Simulation summary

| formula | symmetry | case | method | remark | result | expt. |
|---|---|---|---|---|---|---|
| Ge5C | Imm2 | (100) surface, 3.8 Å film | PBE | - | ionization energy 4.8 eV | - |
| SnSi2Ge3 | P3m1 | - | LDA | doubtful | density of states N(E) averaged over approximately EF ± 0.2 eV 0.044 states/eV per atom | - |
| bcc Ta(001) slab | - | 16.4 Å thick layer | PBE | doubtful: it includes the strain energy of another functional's geometry | E_surf 2.5 J/m2 | Ta (Im-3m): mean surface energy 2.5 J/m² (solid at melting point) |
| intermetallic LiPd2Sn(110) slab | Fm-3m | 4.5 Å thick layer | PBE | doubtful | density of states N(E) averaged over approximately EF ± 0.2 eV 0.424 states/eV per atom | - |
| lead oxide PbO | Pmn2_1 | 2D sheet, 2 layers thick | PBE | - | electron affinity (EA) 2.5 eV | - |
| copper silver oxide Cu3AgO2 | R-3m | - | LDA | - | volume per atom 13 Å^3/atom | - |
| indium aluminum gallium oxide InAlGa2O6 | R3 | - | PBEsol | - | volume per atom 10 Å^3/atom | - |
| chalcopyrite CuInS2(110) slab | I-42d | 3.9 Å thick layer | PBE | - | ionization energy 5.4 eV | CuInS2 (I-42d): ionisation energy 5.05 eV |
| chromium aluminum boride Cr2AlB2 | Cmmm | - | PBE | - | density of states N(E) averaged over approximately EF ± 0.4 eV 0.502 states/eV per atom | - |
| indium aluminum arsenide InAl3As4 | Cm | (010) slab, 4.1 Å thick layer | PBEsol | - | ionization energy 5.5 eV | - |
| tungsten chromium selenide WCrSe4 | P-6m2 | neutral selenium vacancy (next to 3 Cr), 24 atoms per supercell | rev-vdW-DF2 | doubtful | total magnetization of the cell 4.065 μ_B; maximum local spin moment 1.728 μ_B | - |
| TiNbGe2Si2(110) slab | F222 | 4.2 Å thick layer | rev-vdW-DF2 | - | WF 4.7 eV | - |
| MoO3-II | P21/m | sheet, 2 layers | rev-vdW-DF2 | - | calculated minimum vertical band gap 2.564 eV | MoO3 (orthorhombic alpha-MoO3, Pnma): smallest direct gap 3.2 eV (nanostructure, diffuse reflectance spectroscopy) |
| cubic Ag2O | Pn-3m | (111) surface, 5.4 Å film | HSEsol | - | calculated band gap 1.7 eV | Ag2O (Pn-3m): band gap 1.46 eV (p-type) |
| γ′-TaCo3 | - | - | WC | - | calculated band gap 0.0 eV | - |
| WSiC2(11-20) slab | P6_3mc | 7.8 Å thick layer | PBEsol | - | WF 4.8 eV | - |
| ZrPtSe2Te2 | - | 2D sheet | rSCAN | - | calculated band gap 0.4 eV | - |
| intermetallic HfSn(11-20) slab | R-3m | 9.6 Å thick layer | PBEsol | - | E_surf 1.3 J/m2 | - |
| α-quartz GeO2 | P3121 | (0001) surface, 7.5 Å film | HSE06@PBE | - | electron affinity (EA) 4.8 eV | - |
| Ag3SnP7 | P21/m | (010) surface, 16.5 Å film | PBEsol | - | ionization energy 5.1 eV | - |
| Cd8Te3SSe4 | R3m | - | PET-OMat-S (machine-learned potential) | - | bulk modulus B 40 GPa | - |
| indium gallium phosphide InGa4P5 | Cm | neutral gallium vacancy (site 3 of 4), 30 atoms per supercell | SCAN | doubtful: the moment doesn't fit the electron count, so bands are partly filled on this k-mesh | total magnetization of the cell 1.405 μ_B; maximum local spin moment 0.171 μ_B | - |
| lithium scandium sulfide LiScS2 | R-3m | phosphorus-on-sulfur substitution, substituted fraction x = 1/26 | RPBE | doubtful: the moment doesn't fit the electron count, so bands are partly filled on this k-mesh | total magnetization of the cell 0.819 μ_B; maximum local spin moment 0.155 μ_B | - |
| indium gallium sulfide InGaS3 | R3c | neutral indium vacancy, 30 atoms per supercell | r2SCAN | - | maximum local spin moment 0.274 μ_B | - |
| HfSn2Te4SSe | - | sheet | PET-OMat-S (machine-learned potential) | - | heat of formation -0.5 eV atom⁻¹ | - |
| ScAlGaN3 | C2/c | - | PBE | - | heat of formation -0.9 eV atom⁻¹ | - |
| indium aluminum gallium oxide In2AlGa5O12 | P1 | - | PBE | - | calculated band gap 1.8 eV | - |
| In2Ga2P3As(11-20) slab | R3m | 10.2 Å thick layer | HSE06 | - | calculated minimum vertical band gap 1.808 eV | - |
| Ge6Si(001) slab | C2/m | 9.2-Å-thick slab passivated with hydrogen | PBE | - | surface energy referenced to the bulk and molecular H2 0.271 J/m2 | - |
| NaLiCr2F8 | Immm | - | MACE-MPA-0+D3(BJ) (machine-learned potential) | - | GH 24.97 GPa; modulus of elasticity (Hill average) 64.13 GPa; frequency of the highest optical mode at Γ in the computed cell 544.3 cm-1; formation energy referenced to the P2/m phases of LiCrF4 and NaCrF4 9.789 meV atom⁻¹ | - |
| tetragonal SiS2(110) slab | I-42d | 13.3 Å thick layer | PBE0@PBE | - | ionization energy 7.9 eV | - |
| fcc Ir | Fm-3m | neutral H interstitial, 36-atom cell, from the pure elements | LDA | doubtful: it includes the strain energy of another functional's geometry | defect formation enthalpy ΔHf 0.3 eV | - |